compound & space group & case & theory & remark & top optical phonon [cm-1] & experimental value \\
\hline
orthorhombic AlRe$_2$B$_2$ & Cmmm, no. 65 & - & PET-OMat-S (machine-learned potential) & without LO-TO splitting & 739 & - \\
monoclinic Al$_5$Co$_2$Ru$_3$ & P2/m, no. 10 & - & SevenNet-0 (machine-learned potential) & without LO-TO splitting & 339 & - \\
alpha-ditantalum carbide & P$\bar{3}$m1, no. 164 & biaxially strained by -2.4% in the (0001) plane & GGA-PBEsol & without LO-TO splitting & 698 & - \\
orthorhombic ordered Sn$_{0.5}$Ge$_{0.5}$O$_2$ & Cmmm, no. 65 & +1.5% [100]/[001] shear strain & GGA-PBEsol & without LO-TO splitting & 775 & - \\
orthorhombic Si$_2$P$_2$O & Cmc2$_1$, no. 36 & - & SevenNet-0+D3(BJ) (machine-learned potential) & without LO-TO splitting & 705 & - \\
orthorhombic ordered Mg$_{0.25}$Zn$_{0.75}$O & Pmm2, no. 25 & biaxially strained by +1.5% in the (001) plane & GGA-PBE & without LO-TO splitting & 527 & - \\
cubic lanthanum hexaboride (LaB$_6$) & Pm$\bar{3}$m, no. 221 & - & CHGNet 0.3.0 (machine-learned potential) & without LO-TO splitting & 1151 & highest zone-centre phonon = 1256 cm⁻¹ (single crystal, A1g mode, highest of the Raman-active modes, Raman scattering) \\
orthorhombic NiPtFeMn & Pmmm, no. 47 & - & PET-OMat-S (machine-learned potential) & without LO-TO splitting & 263 & - \\
trigonal GaIn$_3$Se$_3$S & P3m1, no. 156 & biaxially strained by +1.5% in the (0001) plane & r2SCAN+rVV10 & without LO-TO splitting & 274 & - \\
tetragonal AlTa & P4/mmm, no. 123 & - & r²SCAN & without LO-TO splitting & 311 & - \\
trigonal CdMgNF & P3m1, no. 156 & biaxially strained by +1.5% in the (0001) plane & GGA-PBEsol & without LO-TO splitting & 555 & - \\
stishovite (silicon(IV) oxide) & P4$_2$/mnm, no. 136 & +1.5% [110] uniaxial strain & GGA-PBEsol & without LO-TO splitting & 912 & unstrained SiO2 (rutile (stishovite), P42/mnm): highest zone-centre phonon = 967 cm⁻¹ (Raman scattering) \\
hexagonal indium(II) telluride (InTe) & P6$_3$/mmc, no. 194 & biaxially strained by -2.4% in the (0001) plane & PBE+D3(BJ) & without LO-TO splitting & 210 & - \\
monoclinic AsInP$_2$ & Cm, no. 8 & - & PET-OMat-S (machine-learned potential) & without LO-TO splitting & 343 & - \\
SrTl & Pm-3m & - & MACE-MPA-0 (machine-learned potential) & without LO-TO splitting & 82 & - \\
cubic NbVAg$_2$O$_6$ & Fm$\bar{3}$m, no. 225 & - & SevenNet-0 (machine-learned potential) & without LO-TO splitting & 797 & - \\
monoclinic WGe$_2$SiO$_8$ & C2, no. 5 & - & PET-OMat-S (machine-learned potential) & without LO-TO splitting & 1036 & - \\
Mg3ZnS3Se & Pmm2 & -3% biaxial strain in the (001) plane & GGA-PBEsol & without LO-TO splitting & 363 & - \\
monoclinic ordered Sn$_{0.25}$Ge$_{0.375}$Si$_{0.375}$ & Pm, no. 6 & - & SevenNet-0 (machine-learned potential) & without LO-TO splitting & 337 & - \\
cubic CoPtSi & F$\bar{4}$3m, no. 216 & - & GGA-PBE & without LO-TO splitting & 371 & - \\
tetragonal ordered Sb$_{0.5}$As$_{2.5}$Ga$_2$ & I$\bar{4}$, no. 82 & - & GGA-PBEsol & without LO-TO splitting & 248 & - \\
rhombohedral AlBAs$_2$ & R3m, no. 160 & +1.5% [0001] uniaxial strain & PET-OMAD-S (machine-learned potential) & without LO-TO splitting & 610 & - \\
trigonal germanium carbide (GeC) & P3m1, no. 156 & ε$_{biax}$ = -4.5% in the (0001) plane, all other strains zero & GFN1-xTB (tight binding) & without LO-TO splitting & 755 & - \\
orthorhombic Sn$_2$Ag$_3$Pd$_3$ & Pmm2, no. 25 & - & MACE-MPA-0 (machine-learned potential) & without LO-TO splitting & 158 & - \\
Al6PAs5 & P3m1 & - & GGA-PBEsol & without LO-TO splitting & 436 & - \\
tetragonal In$_5$P$_3$Bi$_2$ & I$\bar{4}$m2, no. 119 & - & SevenNet-0 (machine-learned potential) & doubtful: it relaxed to a cell whose proportions differ from the given one's by over 8%; without LO-TO splitting & 287 & - \\
cubic AsTe & Fm$\bar{3}$m, no. 225 & +1.6% [111] uniaxial strain & PBE+D3 & without LO-TO splitting & 141 & - \\
tetragonal InSc$_2$YN$_4$ & I$\bar{4}$m2, no. 119 & - & r²SCAN & without LO-TO splitting & 521 & - \\
cubic ordered IrIn$_{1.25}$Ga$_{0.75}$ & P$\bar{4}$3m, no. 215 & - & MACE-MPA-0 (machine-learned potential) & without LO-TO splitting & 182 & - \\
2H-WSe2 & P63/mmc & -3% biaxial strain in the (0001) plane & PBE+D3(BJ) & without LO-TO splitting & 312 & unstrained WSe2 (P63/mmc): highest zone-centre phonon = 310 cm⁻¹ (resonant Raman scattering) \\
tetragonal titanium monoaluminide (TiAl) & P4/nmm, no. 129 & -1.5% [100] uniaxial strain & GGA-PBEsol & without LO-TO splitting & 279 & - \\
Pb2SSe & P2/m & +2% biaxial strain in the (010) plane & PET-MAD-S 1.6 (machine-learned potential) & without LO-TO splitting & 200 & - \\